When yttrium orthoborate in #62 is calculated with HSE06 hybrid DFT, the theoretical band gap is 6.7 eV.

When B24C3O2 in #8 is calculated with HSE06 hybrid DFT, the theoretical band gap is 3.4 eV.

We ran HSE06 hybrid DFT on trirutile-type magnesium bismuthate and found that its theoretical band gap is 1.0 eV. Experiment gives it a band gap of 1.66 eV (trirutile, powder, UV-Vis diffuse reflectance).

When PdNi4CoB2 in #31 is calculated with DFT (PBEsol), the theoretical band gap is 0.0 eV.

When Cd3Mg2S5 in #36 is calculated with HSE06 hybrid DFT, the theoretical band gap is 3.1 eV.

We ran HSE06 hybrid DFT on BiYOS2 in #129 and found that its theoretical band gap is 1.1 eV.

When Bi2B6O9 in #5 is calculated with r2SCAN+rVV10, the theoretical band gap is 0.9 eV.

We ran r2SCAN+U on Ti3HfO5 in #14 and found that its theoretical band gap is 0.0 eV.

When W2Fe4MgBa5KRbO19 in #156 is calculated with HSE06 hybrid DFT, the theoretical band gap is 3.3 eV.

When K6Os3Nb3O24B4 in #12 is calculated with HSE06 hybrid DFT, the theoretical band gap is 1.9 eV.

We ran DD-RSH-CAM on NdPO4 in P21/c (remark: 4f levels left out) and found that its theoretical band gap is 9.4 eV.

We ran r2SCAN meta-GGA on BaZn2AsP in Pnma and found that its theoretical band gap is 0.6 eV.

When Be4SiN4 in #25 is calculated with HSE06 hybrid DFT, the theoretical band gap is 4.3 eV.

When Si3B22C4 in #1 is calculated with HSE06 hybrid DFT, the theoretical band gap is 2.5 eV.

We ran HSE06 hybrid DFT on RuBiO4 in #14 and found that its theoretical band gap is 1.4 eV.

We ran r2SCAN+rVV10 on HfCu2O4 in #88 and found that its theoretical band gap is 1.1 eV.

When PaFeO4 in #141 is calculated with HSE06 hybrid DFT, the theoretical band gap is 3.7 eV.

When gallium(I) oxide in #129 is calculated with r2SCAN meta-GGA, the theoretical band gap is 0.0 eV.

We ran r2SCAN meta-GGA on Al5Au2Mg3 in #8 and found that its theoretical band gap is 0.0 eV.

When wurtzite manganese monoxide is calculated with HSE06 hybrid DFT, the theoretical band gap is 2.0 eV. Experimentally, MnO (Fm-3m) has a band gap of 3.9 eV.

When Sn2Hg3K2 in #166 is calculated with r2SCAN+rVV10, the theoretical band gap is 0.0 eV.

We ran r2SCAN meta-GGA on PtIrMn2 in #123 and found that its theoretical band gap is 0.0 eV.

We ran r2SCAN+rVV10 on NiSnSb2S6 in P21/c (no spin) and found that its theoretical band gap is 0.4 eV.

When NaK2SbCl6 in #14 is calculated with HSEsol, the theoretical band gap is 4.1 eV.

When ZnMgCa2As2Cl2 in #160 is calculated with HSE06 hybrid DFT, the theoretical band gap is 2.2 eV.

We ran r2SCANh on Y2PrH6 in #71 (remark: 4f levels left out) and found that its theoretical band gap is 0.0 eV.

We ran HSE06 with spin-orbit coupling on Pa2BiS6 in #2 and found that its theoretical band gap is 0.8 eV.

When beryllium difluoride in #230 is calculated with r2SCAN0, the theoretical band gap is 11.7 eV.

When Y2LaH6 in #71 is calculated with r2SCAN meta-GGA, the theoretical band gap is 0.0 eV.

When SrIn2ZrN4 in P3121 is calculated with r2SCAN meta-GGA, the theoretical band gap is 1.6 eV.

When Fe3Ni3Sb4 in C2/m is calculated with r2SCAN+rVV10, the theoretical band gap is 0.0 eV.

We ran HSE06 hybrid DFT on Li3WO5H in #1 and found that its theoretical band gap is 5.3 eV.